Computed values

| crystal | symmetry | case | theory | remark | result | measured |
|---|---|---|---|---|---|---|
| HfSi$_2$O$_6$ | Cm, monoclinic | - | MVS | - | harmonic mean of the directional hole effective masses 1.851 mₑ | - |
| B$_2$NP | Pmn2$_1$, orthorhombic | - | PBEsol+D3 | - | average volume per atom 8.6 Å³/atom | - |
| β-PbO$_2$ | - | +0.5% biaxial strain parallel to (110) | B3LYP | - | average volume per atom 14.5 Å³/atom | unstrained PbO2 (P42/mnm): volume 13.88 Å³/atom (diffraction) |
| Sr$_2$Fe$_2$OS$_2$Cl$_2$ | I4/mmm, tetragonal | +2% uniaxial deformation along [001], cell otherwise fixed | GGA-PBEsol | - | density of electronic states g(E) within roughly 0.2 eV on either side of the Fermi level 0.394 states/eV per atom; spin polarisation in the vicinity of the Fermi level -72.88 %; highest spin moment of any atom 3.361 μB; strain energy 2.028 meV atom⁻¹; uniaxial normal stress (compression negative) 1.804 GPa | - |
| PbCdSn$_2$S$_4$ | C2/m, monoclinic | - | r²SCAN | - | ΔH$_f$ -0.56 eV/atom | - |
| TaSiSb | P4/nmm | - | rev-vdW-DF2 | - | average volume per atom 18.7 Å³/atom | - |
| OsP$_2$ | Pnnm, orthorhombic | cell parameters taken from OsAs$_2$ | HSE | - | calculated E$_{gap}$ 1.23 eV | unstrained OsP2 (Pnnm): band gap 1.2 eV (powder, 300 K, optical reflectance) |
| TaWSi$_2$C$_4$ | P3m1, trigonal | - | GGA-PBEsol | - | incompressibility 225 GPa | - |
| Mg2HgO3 | C2/c | - | PET-OMat-S+D3(BJ) (machine-learned potential) | - | average volume per atom 11.3 Å³/atom | - |
| TaNSe | C2/m, monoclinic | - | BLYP | doubtful: it includes the strain energy of another functional's geometry | ΔH$_f$ -0.76 eV/atom | - |
| W8Al3B | P422 | - | HSE | - | ΔH$_f$ 0.14 eV/atom | - |
| Ti$_4$AsN$_2$S | P$\bar{6}$m2, hexagonal | - | BEEF-vdW | - | ΔH$_f$ -1.39 eV/atom | - |
| ordered Ta$_{0.5}$Nb$_{0.5}$SiAs | P4mm, tetragonal | - | PET-OMat-S (machine-learned potential) | - | ΔH$_f$ -0.55 eV/atom | - |
| SrAu$_5$ | F$\bar{4}$3m, cubic | - | optB88-vdW | - | min. optical phonon freq. at Γ (imag. as negative) 40.90 cm⁻¹ | - |
| Mg2HgZnTe4 | Pmm2 | on the lattice of Cd2HgZnTe4 | HSE | - | min. optical phonon freq. at Γ (imag. as negative) 29.84 cm⁻¹ | - |
| RbI | P6$_3$/mmc, hexagonal | - | r²SCAN | - | density ρ 3.471 g/cc; mean nearest-neighbour distance 3.708 angstrom; lattice parameter a 5.109 angstrom; c-axis lattice parameter 8.990 angstrom; shortest Rb–X distance (X any atom) 3.708 angstrom | RbI (cubic, Fm-3m): density 3.55 g/cm³ (298 K) |
| ordered CuIn$_{0.5}$Al$_{0.5}$SSe | C2, monoclinic | - | r²SCAN | - | average volume per atom 21.3 Å³/atom | - |
| BaMg$_2$Cu$_2$ | I4/mmm, tetragonal | uniaxially strained by -1.5% along [001] | HSE | - | min. optical phonon freq. at Γ (imag. as negative) 85.97 cm⁻¹ | - |
| MoCu$_2$Ni | P4/mmm, tetragonal | - | HSE | - | calculated E$_{gap}$ 0.00 eV | - |
| Zr$_3$Ir$_6$Fe$_2$Co | C2/m, monoclinic | - | HSE | doubtful: the cell isn't fully relaxed | calculated E$_{gap}$ 0.00 eV | - |
| MgPbSeS | I4$_1$md, tetragonal | - | TASK | - | harmonic mean of the directional hole effective masses 0.269 mₑ | - |
| HfTiAu | P4/nmm, tetragonal | - | vdW-DF-cx | - | density of electronic states g(E) within roughly 0.2 eV on either side of the Fermi level 0.440 states/eV per atom | - |
| La2Ni3Ge | P-6m2 | - | LDA | - | ΔH$_f$ -0.50 eV/atom | - |
| ordered Mg$_{0.5}$Cd$_{0.5}$S$_{0.5}$Se$_{0.5}$ | P3m1, trigonal | +1% biaxial strain parallel to (0001) | r²SCAN | - | calculated E$_{gap}$ 1.79 eV | - |
| ZrMn$_2$As$_2$ | I4/mmm, tetragonal | - | MACE-MPA-0 (machine-learned potential) | doubtful: it relaxed to a cell whose proportions differ from the given one's by over 8% | polycrystalline shear modulus in the Voigt-Reuss-Hill approximation 41.64 GPa; Hill-averaged Young's modulus 113.4 GPa; elastic stiffness constant C$_{11}$ 177.1 GPa; elastic stiffness constant C$_{12}$ 121.5 GPa; elastic stiffness constant C$_{13}$ 118.3 GPa; elastic stiffness constant C$_{33}$ 158.6 GPa | - |
| CsK$_4$CuO$_2$S | P4/mmm, tetragonal | - | evGW0@r²SCAN | - | calculated minimum vertical band gap 2.959 eV | - |
| Ti$_6$O | P$\bar{3}$1m, trigonal | - | GFN1-xTB (tight binding) | - | min. optical phonon freq. at Γ (imag. as negative) 158.4 cm⁻¹ | - |
| NaLi3Te2 | P-4m2 | - | HSE | doubtful | m$_e$* 0.39 mₑ | - |
| RbKHgTe | I$\bar{4}$m2, tetragonal | - | r²SCAN | - | static dielectric constant κ 12.2 | - |
| delafossite CuGaO$_2$ | R$\bar{3}$m, rhombohedral | - | r²SCAN | - | average volume per atom 10.9 Å³/atom | volume 11.32 Å³/atom (diffraction) |
| Sn$_2$CuIn | P4/mmm, tetragonal | - | PET-OMat-S (machine-learned potential) | - | min. optical phonon freq. at Γ (imag. as negative) -52.73 cm⁻¹ | - |
| VNb5N6 | R32 | - | SevenNet-l3i5 (machine-learned potential) | without LO-TO splitting | highest Γ-point phonon frequency 715 cm⁻¹ | - |